Calculations on trigonal Al5Ni4Ru in P3m1, #156 (at 2 GPa) with r²SCAN+rVV10 yield an electronic density of states near the Fermi level (within about 0.2 eV) of 0.624 states/eV per atom.
Calculations on Zr4Ru in R-3m with DFT-PBEsol yield an atomic volume of 19.8 Å3/atom.
Calculations on rhombohedral SnSi8C in R3m, #160 with hybrid DFT (HSE06) yield an atomic volume of 19.3 Å3/atom.
With DFT-PBEsol, we obtain for MoMnFeGa in F-43m an electronic density of states near the Fermi level (within about 0.2 eV) of 0.316 states/eV per atom, an average v_F of 2.618 10⁵ m/s, a G_VRH of 116.0 GPa, a VRH-averaged elastic modulus E of 302.5 GPa, an elastic stiffness c11 of 394.3 GPa and an elastic stiffness c12 of 189.2 GPa.
With DFT (r2SCAN), we obtain for In2GaP3 in Immm an a-axis length of 3.791 Å, a unit-cell parameter b of 5.391 Å, a cell parameter along the c axis of 11.42 Å, a ρ of 5.582 g/cm³ and a mean NN distance of 2.646 Å.
Calculations on monoclinic C13H10N4O5 in C2, #5 with HSE06+D3(BJ) yield a calculated electronic band gap of 2.87 eV.
With OFR2, we obtain for monoclinic FeHf5 in C2/m, #12 (+1.5% uniaxial strain along [001]) an electronic density of states near the Fermi level (within about 0.2 eV) of 1.041 states/eV per atom.
With vdW-DF2, we obtain for Co4Ni3Cu in P2/m a net magnetization of 1.04 Bohr magnetons per atom.
Calculations on orthorhombic AuS2TaO7 in Cmcm, #63 with r²SCAN+D3(BJ) yield a ρ of 6.128 g/cm³, a mean NN distance of 1.689 Å, an a-axis length of 10.49 Å, a unit-cell parameter b of 7.987 Å, a cell parameter along the c axis of 7.165 Å and an average distance from the Au site to its 4 nearest neighbors of 2.428 Å.
With hybrid DFT (HSE06), we obtain for tetragonal WTa2Ge2 in P4/mbm, #127 an electronic density of states near the Fermi level (within about 0.2 eV) of 0.402 states/eV per atom.
With SevenNet-0 (machine-learned potential), we obtain for a sheet of GeSeTe (-0.5% biaxial strain in its plane) a lowest zone-center optical phonon frequency (negative if imaginary) of 61.49 cm^-1.
Calculations on tetragonal ReNb8 in I4/mmm, #139 (at 12 GPa) with hybrid DFT (HSE06) yield a calculated electronic band gap of 0.00 eV.
With SOGGA, we obtain for tetragonal Lu2Pb2O5 in P4/mmm, #123 (on the lattice of Ba2Lu2O5) an electron effective mass m* of 0.24 m_e.
With r²SCAN+D3(BJ), we obtain for triclinic C7H7ClO4 in P-1, #2 (remark: doubtful) an electron effective mass m* of 6.62 m_e.
With SevenNet-0+D3(BJ) (machine-learned potential), we obtain for monoclinic NbBiBa2O6 in C2/m, #12 a G_VRH of 40.16 GPa, a VRH-averaged elastic modulus E of 109.1 GPa, a Poisson's ratio from the Hill-averaged bulk and shear moduli of 0.359, a v_L (polycrystal) of 5.111 km s⁻¹, a polycrystalline shear wave velocity of 2.399 km s⁻¹ and a Debye temperature from elastic constants of 319.0 K.
Calculations on orthorhombic GaAlPt2NiTi in Pmm2, #25 (Pmm2 order with 0% unlike pairs) with r²SCAN+rVV10 (remark: doubtful: it includes the strain energy of another functional's geometry) yield an E_form of -0.70 eV/atom.
Calculations on trigonal ordered SnS1.75Te0.25 in P3m1, #156 with rVV10 yield a ρ of 4.684 g/cm³, a mean NN distance of 2.704 Å, an a-axis length of 3.720 Å, a cell parameter along the c axis of 24.45 Å and an average distance from the Sn site to its 6 nearest neighbors of 2.829 Å.
Calculations on rhombohedral MoZr3C4 in R-3m, #166 with DFT (r2SCAN) yield a ρ of 7.062 g/cm³, a mean NN distance of 2.295 Å, an a-axis length of 3.265 Å, a cell parameter along the c axis of 31.92 Å and an average distance from the Zr site to its 6 nearest neighbors of 2.333 Å.
With DFT (r2SCAN), we obtain for SrW2O6 in P-31m (on the lattice of CaW2O6) an electronic density of states near the Fermi level (within about 0.2 eV) of 0.884 states/eV per atom.
Calculations on C12H16NiO2S8 in P-1 with r²SCAN+D3(BJ) (remark: doubtful) yield an electron effective mass m* of 2.47 m_e.
In experiments on C10H8I2N2Pt (C2/c) at ambient pressure, the volume is 13.24 Å³/atom (295 K, diffraction). With HSE06+D3, we obtain for C10H8I2N2Pt in C2/c (at 1.5 GPa) an atomic volume of 12.0 Å3/atom.
With hybrid DFT (HSE06), we obtain for cubic SnCoAu2 in F-43m, #216 (remark: doubtful: it includes the strain energy of another functional's geometry) an E_form of -0.04 eV/atom.
With DFT (r2SCAN), we obtain for tetragonal ZnPt6Sc in P4/mmm, #123 an a-axis length of 3.948 Å, a cell parameter along the c axis of 7.828 Å, a ρ of 17.44 g/cm³ and a mean NN distance of 2.760 Å.
Calculations on NaB6C in Amm2 (+1% biaxial strain in the (001) plane) with hybrid DFT (HSE06) yield a calculated electronic band gap of 2.36 eV.